HSE06 run on InCu7 (Fm-3m) finished: cell volume per atom = 13.2 Å³ per atom
HSE06 run on YLiSe2 (I41/amd) finished: density = 4.543 g/cm³, mean nearest-neighbor separation = 2.831 Å, a = 5.661 Å, lattice parameter c = 11.58 Å, average Se-site bond length (6 nearest neighbors) = 2.852 Å
LDA run on Ag2NaCl3 (Immm) finished: CBM effective mass = 0.31 m_0
PBEsol+D3(BJ) run on BiNa2KBr6 (R3) (remark: doubtful: it includes the strain energy of another functional's geometry) finished: E_form = -1.50 eV/atom
PBEsol run on orthorhombic lanthanum tantalate, ε_biax = -3% in the (100) plane (remark: without LO-TO splitting) finished: maximum zone-center phonon frequency (no LO-TO splitting) = 841 cm⁻¹ [observed: unstrained LaTaO4 (P21/c): highest zone-centre phonon 832 cm⁻¹ (polycrystal, 97.5% dense, infrared reflectivity fit)]
PBEsol run on Zn4Sr (I4/mmm) finished: ρλ figure of merit for c-axis transport = 12.42 10⁻¹⁶ Ω m²
r2SCAN run on PbCu2S2Se (Imm2) finished: density = 5.985 g/cm³, mean nearest-neighbor separation = 2.354 Å, a = 3.931 Å, length of lattice vector b = 12.20 Å, lattice parameter c = 5.522 Å, average Pb-site bond length (4 nearest neighbors) = 2.721 Å
r2SCAN run on V5WN3 (P3m1) finished: density = 8.268 g/cm³, mean nearest-neighbor separation = 2.016 Å, a = 2.827 Å, lattice parameter c = 13.94 Å, average V-site bond length (3 nearest neighbors) = 1.999 Å
HSE06 run on diyttrium carbide electride (R-3m), ε_biax = +0.8% in the (0001) plane (remark: without LO-TO splitting) finished: maximum zone-center phonon frequency (no LO-TO splitting) = 392 cm⁻¹
PET-OMAD-S (machine-learned potential) run on Be2ZnCdSe4 (I-4) finished: cell volume per atom = 20.6 Å³ per atom
HSE06 run on AgIrCo (I4mm) finished: computed E_g = 0.00 eV
PBEsol run on AlInAsSb (R3m) (remark: doubtful: the gap is so narrow that the bands may be crossed or inverted) finished: computed minimum direct band gap = 0.035 eV
PBEsol run on ordered AlP0.5Sb0.5 (R3m), ε_biax = -3% in the (10-10) plane finished: cell volume per atom = 23.7 Å³ per atom
PET-MAD-S 1.6 (machine-learned potential) run on TaVMoP3 (Cm) finished: cell volume per atom = 14.5 Å³ per atom
HSE06+D3 run on Be4Te3S (Pm) finished: maximum phonon frequency at Γ (simulation cell) = 586.7 cm⁻¹, alloy formation enthalpy from the R-3m parent compounds BeTe and BeS = 45.55 meV/atom
r2SCAN+D3(BJ) run on ε-indium monoselenide, +0.5% uniaxial deformation along [11-20] finished: a = 4.023 Å, lattice parameter c = 16.85 Å, density = 5.431 g/cm³, mean nearest-neighbor separation = 2.643 Å, shortest In nearest-neighbour distance = 2.643 Å, longest In bond length in the first coordination shell = 2.786 Å [observed: unstrained InSe (P-6m2): a = 4.005, c = 16.64 Å (X-ray diffraction); unstrained InSe (phase not stated): density 5.55 g/cm³]